Calculations on Sr2Cd4AlInSi2 in C2 (at 1 GPa) with DFT-r2SCAN yield an a-axis lattice constant of 6.313 Å, a b lattice parameter of 11.81 Å, a c-axis lattice parameter of 6.299 Å, a density of 5.825 g/cm³, a mean NN distance of 2.797 Å and a smallest first-neighbour distance of indium of 2.821 Å.
With r2SCAN+rVV10, we obtain for monoclinic SnGeSeTe in P2₁/m (-1% uniaxial strain along [010]) an a-axis lattice constant of 4.865 Å, a b lattice parameter of 4.054 Å, a c-axis lattice parameter of 11.40 Å, a density of 5.875 g/cm³, a mean NN distance of 2.690 Å and a smallest first-neighbour distance of tellurium of 2.788 Å.
With DFT-r2SCAN, we obtain for rhombohedral In₅NP₂As₂ in R3m (-2.4% biaxial strain in the (0001) plane) an a-axis lattice constant of 4.012 Å, a c-axis lattice parameter of 51.30 Å, a density of 5.572 g/cm³, a mean NN distance of 2.439 Å, a smallest first-neighbour distance of arsenic of 2.557 Å and a maximum distance from As to its first-shell neighbors of 2.620 Å.
With DFT-r2SCAN, we obtain for orthorhombic ordered Sn₀.₂Ge₀.₄Si₀.₄ in Imm2 an a-axis lattice constant of 4.062 Å, a b lattice parameter of 4.066 Å, a c-axis lattice parameter of 28.92 Å, a density of 4.452 g/cm³ and a mean NN distance of 2.463 Å.
With DFT-r2SCAN, we obtain for beta1-AlCu₃ an a-axis lattice constant of 5.784 Å, a density of 7.470 g/cm³ and a mean NN distance of 2.505 Å. In experiments on it, a = 5.84 Å (β1, BiF3 type, listed for 300-600 C).
With DFT-r2SCAN, we obtain for HfTiGe4 in Amm2 (+2.4% biaxial strain in the (001) plane) an a-axis lattice constant of 3.798 Å, a b lattice parameter of 3.813 Å, a c-axis lattice parameter of 14.45 Å, a density of 8.201 g/cm³, a mean NN distance of 2.683 Å and a smallest first-neighbour distance of titanium of 2.750 Å.
Calculations on trigonal Al₂CaC₂ in P3̄m1 (-2.4% biaxial strain in the (0001) plane) with DFT-r2SCAN yield an a-axis lattice constant of 3.378 Å, a c-axis lattice parameter of 6.312 Å, a density of 3.144 g/cm³, a mean NN distance of 2.140 Å, a smallest first-neighbour distance of calcium of 2.670 Å and a maximum distance from Ca to its first-shell neighbors of 3.017 Å.
With r2SCAN+D3(BJ), we obtain for 2H-WSe2 in P63/mmc (+1.5% biaxial strain in the (0001) plane) an a-axis lattice constant of 3.349 Å, a c-axis lattice parameter of 12.99 Å, a density of 8.996 g/cm³, a mean NN distance of 2.541 Å, a smallest first-neighbour distance of selenium of 2.541 Å and a maximum distance from Se to its first-shell neighbors of 2.541 Å. Experiment gives unstrained WSe2 (P63/mmc) a = 3.289, c = 12.988 Å. Experiment gives unstrained WSe2 (hexagonal, P63/mmc) a density of 9 g/cm³.
Calculations on rhombohedral ordered Si₀.₃Ge₀.₇ in R3m (-1% biaxial strain in the (0001) plane) with DFT-r2SCAN yield an a-axis lattice constant of 3.920 Å, a c-axis lattice parameter of 48.64 Å, a density of 4.562 g/cm³, a mean NN distance of 2.404 Å, a smallest first-neighbour distance of germanium of 2.395 Å and a maximum distance from Ge to its first-shell neighbors of 2.448 Å.
With DFT-PBEsol, we obtain for rhombohedral LaKO₂ in R3̄m (at 2.5 GPa) an a-axis lattice constant of 3.664 Å, a c-axis lattice parameter of 18.14 Å, a density of 4.960 g/cm³, a mean NN distance of 2.520 Å, a smallest first-neighbour distance of oxygen of 2.426 Å and a maximum distance from O to its first-shell neighbors of 2.426 Å. Measurements on LaKO2 (α-NaFeO2 type, R-3m) at ambient pressure find a = 3.7, c = 18.71 Å (X-ray powder diffraction) and a density of 4.68 g/cm³ (powder, directly measured, not X-ray density).
Calculations on monoclinic BaAs₃ in C2/m (+0.8% biaxial strain in the (001) plane) with DFT-r2SCAN yield an a-axis lattice constant of 10.30 Å, a b lattice parameter of 7.902 Å, a c-axis lattice parameter of 6.072 Å, a density of 5.308 g/cm³, a mean NN distance of 2.665 Å and a smallest first-neighbour distance of barium of 3.290 Å. Experiment gives BaAs3 (C2/m) a = 10.162 Å (quoted crystal data, on the paper's own axes).
With DFT-r2SCAN, we obtain for trigonal MoNaCsCl₆ in P312 (+1.2% biaxial strain in the (0001) plane) an a-axis lattice constant of 6.912 Å, a c-axis lattice parameter of 7.523 Å, a density of 2.478 g/cm³, a mean NN distance of 2.563 Å, a smallest first-neighbour distance of sodium of 2.812 Å and a maximum distance from Na to its first-shell neighbors of 2.812 Å.